Calculated properties

formula; symmetry; case; method; remark; result; experimental value
orthorhombic C2VW; Pmm2, No. 25; -; PBEsol; -; "lattice constant a 2.757 Å; b lattice parameter 2.852 Å; lattice parameter c 4.924 Å; theoretical density 11.10 g/cc; mean nearest-neighbour (NN) spacing 2.135 Å"; -
half-Heusler LuNiSb; -; -; PBEsol; -; "νH 0.240; vL (polycrystal) 4.452 km/s; transverse acoustic velocity vT in polycrystalline form 2.604 km/s; Debye temperature ΘD from the average sound velocity 318.3 K"; longitudinal speed of sound = 4.5 km/s (polycrystal, 295 K, ultrasonic pulse measurement), transverse speed of sound = 2.585 km/s (polycrystal, 295 K, ultrasonic pulse measurement)
B2 CoAl; Pm-3m; +0.75% uniaxial strain along [110]; BLYP; -; "electronic DOS in a window of about ±0.2 eV centered on the Fermi energy 0.467 states/eV per atom; Drude ħω_p (rms average over x, y and z) 3.941 eV; direction-averaged ρλ 17.30 10⁻¹⁶ Ω m²; strain energy Es 0.524 meV atom⁻¹; σ_uniaxial (tensile > 0) 1.863 GPa"; -
B1 LaTe; -; under biaxial strain of -4.5% in the (111) plane; PBEsol; without LO-TO splitting; highest-frequency Γ mode without LO–TO splitting 167 cm-1; -
AuCu3-type YSn3; Pm-3m; -; PBEsol; without LO-TO splitting; highest-frequency Γ mode without LO–TO splitting 152 cm-1; -
rhombohedral AgO3Ta; R-3c, No. 167; -; HSE06@PBE; -; computed band gap 3.74 eV; -
hexagonal MoN3Nb2; P-6m2, No. 187; -; LDA; -; enthalpy of formation -1.29 eV/atom; -
hexagonal N4NbTiZr2; P-6m2, No. 187; -; PBEsol; -; bulk resistivity at room temperature 40.8 micro-ohm cm; -